DFT results

Cu2Sb-type MnAlGe (space group P4/nmm), +2% [001] uniaxial strain by SevenNet-0 (machine-learned potential) -> atomic volume 15.1 Å³/atom [experiment: unstrained MnAlGe (P4/nmm): volume = 15.15 Å³/atom (diffraction)]
rhombohedral FrOsF₆ (space group R-3m), +2% equibiaxial strain in (10-10) by r2SCANh -> largest atomic spin magnetic moment 1.709 μB, energy relative to the unstrained structure 1.337 meV per atom, average in-plane stress (tensile positive) 0.517 GPa
monoclinic K₂Cd₂OSe₂ (space group C2/m), +3% equibiaxial strain in (010) by SevenNet-0 (machine-learned potential) -> atomic volume 28.0 Å³/atom
Al4GeHfO10 (space group Amm2), at 5 GPa by HSE06 -> computed VBM–CBM gap 6.11 eV
cubic Nb₃Sn, +2% [111] uniaxial strain by v2-sregTM -> computed VBM–CBM gap 0.00 eV [experiment: unstrained Nb3Sn (A15, Pm-3n): band gap = 0 eV (a metal, no gap)]
rhombohedral AuGeAs (space group R3m) by PET-MAD-S 1.6+D3(BJ) (machine-learned potential) -> atomic volume 24.0 Å³/atom
cubic La₆LuScO₂ (space group Fm-3m), +1% equibiaxial strain in (001) by PBEsol -> lowest optical phonon frequency at Γ (imaginary shown as negative) 48.27 1/cm
rhombohedral YCuOS (space group R-3m) by MACE-MPA-0 (machine-learned potential) -> lowest optical phonon frequency at Γ (imaginary shown as negative) 73.67 1/cm
L12 NbRh₃, -1% equibiaxial strain in (111) by MS0 -> D(E) averaged from about 0.2 eV below to about 0.2 eV above EF 0.420 states/eV per atom, average vF 5.992 10⁵ m/s, energy relative to the unstrained structure 6.287 meV per atom, average in-plane stress (tensile positive) -6.808 GPa
orthorhombic Ba₃Sr₄O₇ (space group Immm) by r²SCAN -> longest center-to-vertex distance in the Sr coordination polyhedron 2.726 Å
In3GaP3As (space group Cm), +2.4% biaxial strain in the (001) plane, other dimensions held by r²SCAN -> lowest optical phonon frequency at Γ (imaginary shown as negative) 55.61 1/cm
tetragonal MgCuZnCdSe₄ (space group I-4) by GAM -> computed VBM–CBM gap 0.00 eV
cubic KNaSrSn (space group F-43m) by HSE06 (remark: doubtful: it includes the strain energy of another functional's geometry) -> formation enthalpy -0.31 eV/atom
cubic RbKNaAs (space group F-43m) by MACE-MPA-0 (machine-learned potential) (remark: without LO-TO splitting) -> highest-frequency Γ mode without LO–TO splitting 143 1/cm
monoclinic CaAgI₂Br (space group C2) by r²SCAN -> mean Ca-site bond distance (CN = 8) 3.348 Å
LiCu2SbS4 (space group I-42m) by HSE12 -> computed direct gap Eg,dir 1.967 eV, mh* (harmonic average over directions) 0.547 m0
cubic Cs₂RbWF₆ (space group Fm-3m) by PBEsol -> atomic volume 20.3 Å³/atom
Cs2Ba2AsSb (space group P4mm), at 1 GPa by HSE12 -> computed VBM–CBM gap 1.87 eV
monoclinic Ag₂ZnSiS₃Se (space group Cm) by HSE06 -> mean Zn-site bond distance (CN = 4) 2.413 Å
monoclinic BiAlO₃ (space group Cm) by HSE06 -> atomic volume 12.0 Å³/atom
Ga3Al2BP6 (space group P3m1) by LDA -> average electron effective mass 0.24 m0
cubic Mg₃HgS₄ (space group P-43m) by PET-MAD-S 1.6 (machine-learned potential) -> B0 57 GPa
tetragonal Au₂Pb₂BiSb (space group P-4m2) by HSE06 -> computed VBM–CBM gap 0.00 eV
trigonal Nb₃VGa₂C₂ (space group P3m1) by MS-B86bl (remark: doubtful: it includes the strain energy of another functional's geometry) -> formation enthalpy -0.56 eV/atom